AuAgSe₄ (P2/c, No. 13) | SCAN | theoretical E_gap: 0.25 eV
NiS₂ (P3̄m1, No. 164) | HSE06 | theoretical E_gap: 0.00 eV [measured: NiS2 (cubic pyrite, Pa-3): band gap 0.3 eV (300 K, optical studies)]
Pb₂SnSe₂Te (P3̄m1, No. 164), +4.5% biaxial strain in the (10-10) plane | r²SCAN (remark: doubtful: the gap is so narrow that the bands may be crossed or inverted) | theoretical E_gap: 0.02 eV
Ta2Nb2CN (P3m1), +2% biaxial strain in the (11-20) plane, other dimensions held | HSE06 | theoretical E_gap: 0.00 eV
ordered WS₁.₅Te₀.₅ (P3m1, No. 156), +2% uniaxial strain along [11-20], other dimensions held | rev-vdW-DF2 | theoretical E_gap: 0.24 eV
ordered In₀.₂Al₀.₈Sb (I4̄, No. 82) | GW (G0W0@r²SCAN) | theoretical E_gap: 1.81 eV
La₂Co₂O₃S₂ (I4/mmm, No. 139) | mBEEF (remark: not the ground state) | theoretical E_gap: 0.00 eV
SnGe2Se6 (C2/c) | evGW0@r²SCAN | theoretical E_gap: 2.47 eV
PbSi₅C₆ (P4̄m2, No. 115) | M11 | theoretical E_gap: 6.41 eV
MgHg₂ZnTe₄ (P4̄m2, No. 115) | HSE06 | theoretical E_gap: 1.13 eV
La₂PdIrIn₄ (Amm2, No. 38) | SOGGA | theoretical E_gap: 0.00 eV
Sr4Ti3O10 (I4/mmm), +1% biaxial strain in the (001) plane, other dimensions held | LC-ωPBE+SOC | theoretical E_gap: 8.60 eV [measured: Sr4Ti3O10 (I4/mmm): band gap 3.39 eV (film, 49.3 nm, in the basal plane, ellipsometry and reflectivity)]